DFT (PBEsol) predicts that Ca2Co3O5 (space group Cmmm, orthorhombic) has a computed band gap Eg of 0.00 eV.
mBJ gives As substituting for P in Ag2CuPS4 (space group I-4) (1 in 4) a computed largest spacing between adjacent energy levels near the Fermi level of 1.338 eV and a computed energy gap between occupied and unoccupied states of 1.338 eV.
PET-OMat-S (machine-learned potential) gives a neutral chromium-on-cobalt antisite (CrCo) in Mg2CrCo3S8 (space group R-3m, rhombohedral) (28-atom cell, from the pure elements) (remark: not the ground state) a ΔEf of -0.90 eV.
MACE-MPA-0 (machine-learned potential) predicts that a neutral zinc-on-cadmium antisite (ZnCd) (next to 4 S) in CdZn3S3Se (space group P3m1, trigonal) (48-atom cell, from the pure elements) has a ΔEf of -0.48 eV.
DFT (LDA) predicts that Ti4C2AsP (space group P-6m2) has a near-Fermi-level density of states (DOS, window half-width ≈ 0.4 eV) of 0.542 states/eV per atom.
DFT (PBEsol) predicts that Hf2Se3 (space group C2/c, monoclinic) has a lowest zone-center optical phonon frequency (negative if imaginary) of 45.25 cm⁻¹.
BEEF-vdW gives substitutional vanadium on the molybdenum site in W2TiMoS8 (space group P3m1, trigonal) (1 in 4) (remark: doubtful: it includes the strain energy of another functional's geometry) a substitution energy of 0.11 eV.
PET-OMAD-S (machine-learned potential) gives Pb3P2Se6 (space group P-3, trigonal) an E_form of -0.28 eV/atom.
DFT (PBEsol) predicts that the Ti4NiBi2 (101) surface (space group I4/mcm, tetragonal) (10.8 Å film) has a magnetization M of 0.07 μB per atom.
DFT (LDA) gives substitutional molybdenum on the chromium site (MoCr) in LiMgPdSn-type CrFeCoGa (1 in 8) (remark: doubtful: it includes the strain energy of another functional's geometry) a substitution energy of -0.02 eV.
HSE12s gives As substituting for Bi (6-fold site) in Bi3SbO7 (space group P-1) (1 in 12) a computed largest spacing between adjacent energy levels near the Fermi level of 3.790 eV and a computed energy gap between occupied and unoccupied states of 3.790 eV. As measured, undoped Bi3SbO7 (P-1) has a band gap of 2.71 eV (powder, UV-vis diffuse reflectance).
HSEsol gives a neutral Zr-on-Fe antisite in Zr2FeAl3 (space group R-3m) (24-atom cell) a near-Fermi-level density of states (DOS, window half-width ≈ 0.4 eV) of 0.434 states/eV per atom and a maximum site-projected spin moment of 2.909 μ_B.
r2SCAN+D4 predicts that Sr4CaB3N6 (space group Im-3m, cubic) has a near-Fermi-level density of states (DOS, window half-width ≈ 0.4 eV) of 0.403 states/eV per atom.
DFT (r2SCAN) gives CdHgOSe (space group Pca21, orthorhombic) an E_form of -0.63 eV/atom.
r2SCAN+SOC gives the (11-20) surface of CaZrP2 (space group R3m) (5.7 Å film) an electron affinity χ of 3.83 eV.
DFT (r2SCAN) predicts that the 2H-BaNiO3 (11-20) surface (space group P63/mmc, hexagonal) (11.2 Å film) has an electron affinity χ of 3.94 eV.